LaAgNi [P-6m2] by vdW-DF (remark: without LO-TO splitting) => highest phonon wavenumber at q = 0 (without LO–TO splitting) 180 cm⁻¹
hcp Pt [P63/mmc] by MACE-MPA-0 (machine-learned potential) => lowest zone-center optical phonon frequency (negative if imaginary) -27.10 cm⁻¹
intermetallic NbRu [P4/mmm, no. 123] by PBE => cell volume per atom 16.1 Å^3/atom [experiment: volume 15.21 Å³/atom (diffraction)]
barium metaplumbate [Imma, no. 74] by PBE => cell volume per atom 16.4 Å^3/atom [experiment: volume 15.44 Å³/atom (diffraction)]
TlGaTe2, sheet, -0.75% uniaxial strain in its plane, at right angles to a shortest lattice vector by PBE => theoretical E$_{g}$^dir 0.673 eV
HfSnS$_{2}$Se$_{2}$, two-dimensional (2D) nanosheet, in-plane strain: +1.5%, biaxial by PBEsol => electronic DOS in a window of about ±0.2 eV centered on the Fermi energy 0.155 states/eV per atom
magnesium zinc oxide MgZnO$_{2}$ [R3m, no. 160], +1.5% (0001) biaxial strain, out-of-plane dimension fixed by PBE (remark: without LO-TO splitting) => highest phonon wavenumber at q = 0 (without LO–TO splitting) 511 cm⁻¹
magnesium zinc oxide MgZn$_{4}$O$_{5}$ [R$\bar{3}$m, no. 166], (0001) in-plane biaxial strain of -1.5% by PBEsol => theoretical VBM–CBM gap 1.37 eV [experiment: Mg0.2Zn0.8O (wurtzite, P63mc): band gap 3.58 eV (film, 300 K, UV-Vis transmittance and reflectance)]